compound	symmetry	system	theory	remark	result	experimental value
Hf3ZrS8	R-3m	-	optB88-vdW	-	mean electron mass 0.49 electron masses	-
Lu-Rh-Pt compound Lu3Rh2Pt	P4/mmm	-	WC	doubtful	density of states within about 0.2 eV of the Fermi level 0.424 states/eV per atom	-
ZnTeSe2	C2/m	-	vdW-DF3-opt2	-	volume 24 Å³ per atom	-
Fe-Pd-Au compound FePd2Au	P4/mmm	all spins aligned parallel	PBEsol+SOC	-	density of states within about 0.4 eV of the Fermi level 0.726 states/eV per atom; largest spin moment on one atom 2.984 μB; largest orbital moment on one atom, in size 0.053 μB	-
niobium palladium nickel silicide NbPdNi2Si4	Pm	-	DFT-HSE06	-	density of states within about 0.2 eV of the Fermi level 0.238 states/eV per atom	-
Co-Pt-Ni compound Co4PtNi	P-6m2	-	r2SCAN+rVV10	-	net moment 1.4 μB per atom	-
Ag2CuAl4	R3m	-	MACE-MPA-0 (machine-learned potential)	without LO-TO splitting	top optical phonon 289 cm⁻¹	-
Ta-Sn compound TaSn	I4/mmm	lattice fixed to that of VSn	SCAN	-	density of states within about 0.2 eV of the Fermi level 0.767 states/eV per atom; mean Fermi velocity 3.911 10⁵ m/s	-
TlHBr2	I4/mcm	-	WC	-	volume 27 Å³ per atom	-
magnesium molybdenum oxide Mg2MoO5	Cmcm	-	DFT-HSE06	-	onset of strong absorption (10 per μm) 4.103 eV; reflectance at 589 nm 14.20 %; refractive index at 589 nm 2.209; extinction coefficient at 589 nm 0.000; refractive index at 193 nm 1.500; extinction coefficient at 193 nm 0.949	-
TaPt4S6Se4	P3m1	-	DFT (LDA)	doubtful: it includes the strain energy of another functional's geometry	energy of formation -0.6 eV per atom	-
B4PAsSb2	Amm2	external pressure of 1 GPa	DFT-PBEsol	-	bulk modulus 130 GPa	-
CuMoO4	Cmcm	+1.6% uniaxial strain along [100]	HSE03	-	largest spin moment on one atom 0.768 μB	-
strontium platinum silicide SrPtSi3	I4mm	-	DFT-PBEsol	without LO-TO splitting	top optical phonon 371 cm⁻¹	-
Mn-Fe-Pd-Ni compound MnFePdNi	Pmmm	-	PET-OMat-S (machine-learned potential)	-	energy of formation 0.0 eV per atom	-
SiC	P-4m2	(001) in-plane biaxial strain of +1%, no out-of-plane cell relaxation	DFT (LDA)	-	density of states within about 0.2 eV of the Fermi level 0.261 states/eV per atom; energy relative to the unstrained cell 2.496 meV/atom; mean in-plane stress, positive in tension 3.759 GPa	-
SnSeTe	-	ultrathin sheet, biaxially strained in plane by +3%	DFT-HSE06	-	calculated band gap 0.6 eV	-
Tl4CdHgSi2S8	P-42m	-	DFT-r2SCAN	-	hole mass (harmonic mean over directions) 0.865 m_e; median energy of the optical transitions 5.302 eV	-
B1 KBr	-	-3% uniaxial strain parallel to [111]	DFT-r2SCAN	-	volume 35 Å³ per atom	unstrained KBr (Fm-3m): volume 35.94 Å³/atom (diffraction)
Cr-Ir compound Cr2Ir3	I4/mmm	-	DFT-r2SCAN	-	volume 13 Å³ per atom	-
HfFe2O	Cmmm	spins up-up-down	HLE17	-	largest spin moment on one atom 2.913 μB	-
C4HN5	P21/c	-	HSE06+D3(BJ)	-	calculated smallest direct gap 5.170 eV	-
Cu2VAlO4	P-3m1	-	DFT (LDA)	-	density of states within about 0.2 eV of the Fermi level 0.319 states/eV per atom; spin polarisation near the Fermi level 22.15 %; largest spin moment on one atom 1.265 μB	-
strontium scandium niobium oxide Sr2ScNbO6	Fm-3m	-	DFT-HSE06	-	volume 13 Å³ per atom	-
Cu-Al compound Cu3Al	P63/mmc	-	LAK	doubtful: it includes the strain energy of another functional's geometry	energy of formation -0.2 eV per atom	Cu3Al (phase not stated): formation enthalpy -16.8 kcal/mol, or -0.182 eV/atom (298 K)
MgHgZn2TeSe3	Cm	(001) plane strained biaxially by +1.5%	DFT-PBEsol	-	hole mass (harmonic mean over directions) 0.203 m_e; energy relative to the unstrained cell 1.835 meV/atom; mean in-plane stress, positive in tension 0.777 GPa	-
BaFeSeO6	P312	lattice fixed to that of BaFeTeO6	DFT (LDA)	-	net moment 0.2 μB per atom	-
SiO2	P6322	-1% uniaxial strain parallel to [1-100]	non-SCC DFTB (tight binding)	-	energy relative to the unstrained cell 0.334 meV/atom; uniaxial stress, positive in tension -0.741 GPa	-
SnGe6Si	Amm2	-	DFT-HSE06	-	calculated smallest direct gap 0.249 eV	-
CrFe5Pt	R3m	-	SevenNet-l3i5 (machine-learned potential)	-	volume 12 Å³ per atom	-
Y-Ga compound YGa3	Pm-3m	-	DFT-r2SCAN	-	energy of formation -0.5 eV per atom	-
Ag4In4Se5S3	P1	-	sX-LDA	-	calculated smallest direct gap 1.163 eV	-